According to r2SCAN+rVV10, zinc-blende BeS in F-43m has a volume of 14 Å3/atom.
At the r2SCAN+U level, ZnMnFe4O8 in F-43m, No. 216 shows a volume of 11 Å3/atom.
At the r²SCAN level, CrRh3 in Pm-3m, No. 221 shows a volume of 14 Å3/atom.
According to r2SCAN+rVV10, MgCd2O3 in Imm2, No. 44 has a volume of 14 Å3/atom.
According to r2SCAN+rVV10, BaGdCl5 in C2/c, No. 15 has a volume of 26 Å3/atom.
In the lab, FeSn (P6/mmm) shows a volume of 18.15 Å³/atom (diffraction). According to r²SCAN, iron monostannide in P4/mmm, No. 123 has a volume of 17 Å3/atom.
At the r²SCAN level, Tl2LaBr5 in Pnma, No. 62 shows a volume of 33 Å3/atom.
At the r²SCAN level, AgPtO2 in P2/m, No. 10 shows a volume of 14 Å3/atom.